Simulation summary

r2SCAN meta-GGA predicts that YTaAg₂Cu₈ (R3m) ((0001)-plane biaxial strain: +2%) has a length of lattice vector a of 5.004 angstrom, a lattice constant c of 23.83 angstrom, a crystallographic density D_x of 9.582 g/cc, a mean distance to the closest neighbouring atom of 2.559 angstrom, a shortest Y–neighbor distance in the first coordination shell of 2.933 angstrom and a maximum first-shell bond length around yttrium of 3.081 angstrom. Experiment gives Fe0.5Ni0.5 (alloy, Fm-3m) an ordered moment of 2.6 μB (for Fe, neutron diffraction and magnetometry). DFT (PBE) predicts that FeNi (Pm3̄m) has a DOS within ~0.2 eV of E_F of 1.591 states/eV per atom, a mean Fermi speed of 2.701 10⁵ m/s, a spin polarization P close to the Fermi level of -78.60 % and a maximum local spin moment of 2.797 μ_B. In the lab, unstrained ZrO2 (tetragonal, P42/nmc) shows a band gap of 5.8 eV. HSE06@PBE gives ZrO2 (P42/nmc) (+1.6% uniaxial strain along [100], other dimensions held) a computed VBM–CBM gap of 5.95 eV. Measurements on SnS2 (CdI2 type (C6), P-3m1) find a smallest direct gap of 2.88 eV (direct transition, optical absorption). HSE06@PBE predicts that 4H-tin disulfide (P6₃mc) has a computed direct band gap of 2.358 eV. RPBE+U gives hafnium germanate (I4̄m2) a computed VBM–CBM gap of 3.05 eV. DFT (PBEsol) predicts that Zn₂PbSn (Pm) ((001)-plane biaxial strain: +1%) has a DOS within ~0.2 eV of E_F of 0.403 states/eV per atom and a mean Fermi speed of 11.02 10⁵ m/s. SevenNet-l3i5 (machine-learned potential) gives TiAgAl₂ (P3m1) an atomic volume of 17.1 Å3/atom. PET-OMat-S (machine-learned potential) predicts that Ru₂GeSi (Pmn2₁) has an atomic volume of 14.3 Å3/atom. DFT (PBEsol) predicts that CuAu-ordered InGaSb₂ (P4̄m2) has a crystallographic density D_x of 5.633 g/cc, a mean distance to the closest neighbouring atom of 2.706 angstrom, a length of lattice vector a of 4.463 angstrom, a lattice constant c of 6.334 angstrom and a shortest distance between gallium and a neighbouring atom of 2.675 angstrom. rev-vdW-DF2 gives GeSi₅N₈ (Pm) (remark: doubtful: it includes the strain energy of another functional's geometry) a heat of formation of -1.03 eV atom⁻¹. DFT (PBE) predicts that TiSiO4 (Pnc2) (-2% biaxial strain in the (001) plane) has a CBM effective mass of 2.04 mₑ. DFT (PBEsol) gives HfTiS₄ (I4̄m2) (pressurized to 5 GPa) a length of lattice vector a of 4.858 angstrom, a lattice constant c of 9.710 angstrom, a crystallographic density D_x of 5.138 g/cc and a mean distance to the closest neighbouring atom of 2.401 angstrom. PBE+D3(BJ) gives W₃MoS₂Te₆ (Pm) ((001)-plane biaxial strain: +2%) a length of lattice vector a of 6.372 angstrom, a length of lattice vector b of 3.432 angstrom, a lattice constant c of 12.82 angstrom, a crystallographic density D_x of 8.754 g/cc, a mean distance to the closest neighbouring atom of 2.594 angstrom and a shortest Mo–neighbor distance in the first coordination shell of 2.414 angstrom. PBE+D3(BJ) gives AgBiCl₄ (C2/m) a heat of formation of -0.87 eV atom⁻¹. DFT-LDA gives WMoTe4 (P-3m1) (+1.6% biaxial strain in the (0001) plane, other dimensions held) a computed direct band gap of 0.788 eV. In the lab, unstrained TiO2 (anatase, I41/amd) shows a hole mass of 0.8 m_e (298 K). DFT (PBE) predicts that TiO2 (Pnma) (+3% biaxial strain in the (001) plane, other dimensions held) (remark: doubtful) has a hole effective mass (harmonic mean over directions) of 2.444 mₑ. r2SCAN meta-GGA predicts that Sr₂Ca₂Mn₉O₁₇ (C2) has a net spin moment of 1.23 μ_B/atom. DFT (PBE) gives orthorhombic platinum silicide (Pnma) a DOS within ~0.2 eV of E_F of 0.244 states/eV per atom, a Hill-averaged shear modulus G_H of 67.84 GPa, a polycrystalline Young's modulus (Hill) of 180.1 GPa, a ν (Hill average) of 0.328, a longitudinal wave velocity of the polycrystalline aggregate of 4.684 km s⁻¹ and a polycrystalline shear wave velocity of 2.372 km s⁻¹. In experiments on ZrS2 (P-3m1), the highest zone-centre phonon is 332.7 cm⁻¹ (1T trigonal (phase I), powder, Raman scattering). PBE+D3(BJ) predicts that ZrS2 (P-3m1) (remark: without LO-TO splitting) has a highest-frequency Γ mode without LO–TO splitting of 324 1/cm. DFT (PBE) predicts that Ga3AlAs4 (Amm2) (-4.5% uniaxial strain along [001], other dimensions held) has a hole effective mass (harmonic mean over directions) of 0.105 mₑ, a strain-induced change in total energy of 15.96 meV atom⁻¹ and a longitudinal stress in uniaxial tension (+) or compression (−) of -4.784 GPa. HSE06 hybrid DFT predicts that a sheet of Pb4S2SeTe has a computed direct band gap of 1.557 eV. PBE+U predicts that Cd₂FeGeO₅ (P4/nmm) has a heat of formation of -1.68 eV atom⁻¹. DFT (PBE) predicts that WSiC₂ (P6₃mc) has a crystallographic density D_x of 8.296 g/cc, a mean distance to the closest neighbouring atom of 1.945 angstrom, a length of lattice vector a of 3.109 angstrom, a lattice constant c of 11.28 angstrom and a W-site bond length averaged over the 4 nearest neighbours of 2.064 angstrom. DFT (PBE) gives HfZrGe₂O₈ (I4̄) ((001)-plane biaxial strain: +0.8%) an atomic volume of 10.8 Å3/atom. PET-OMAD-S (machine-learned potential) predicts that HfTa₂Nb₂C₅ (Imm2) has an atomic volume of 11.2 Å3/atom. DFT (PBEsol) predicts that Al₂NP (P3m1) has a lowest zone-center optical phonon frequency (negative if imaginary) of 144.7 1/cm. DFT (PBEsol) gives K₂SbNbO₆ (Pmm2) (-3% (100) biaxial strain, out-of-plane dimension fixed) a CBM effective mass of 0.27 mₑ. PBEsol+U gives HfSi₃O₈ (C2) a computed direct band gap of 5.421 eV. DFT (PBE) predicts that TiSiC₂ (Cm) ((001)-plane biaxial strain: -1.6%) (remark: doubtful) has a CBM effective mass of 1.65 mₑ. r2SCAN meta-GGA gives H₄MnO₂Br₂ (C2/m) (under uniaxial strain of +1% in the [010] direction) (remark: not the ground state) an atomic volume of 14.8 Å3/atom. PET-OMAD-S (machine-learned potential) gives Al₂AsSb (Cm) (ordered Cm structure with 61% unlike-atom pairs) an incompressibility of 57 GPa. r2SCAN meta-GGA gives Pt₃Pd₃GeSi₂ (P6̄2m) ((0001)-plane biaxial strain: +2.4%) a DOS within ~0.2 eV of E_F of 0.177 states/eV per atom, a strain-induced change in total energy of 9.622 meV atom⁻¹ and an average in-plane stress (tensile positive) of 3.762 GPa.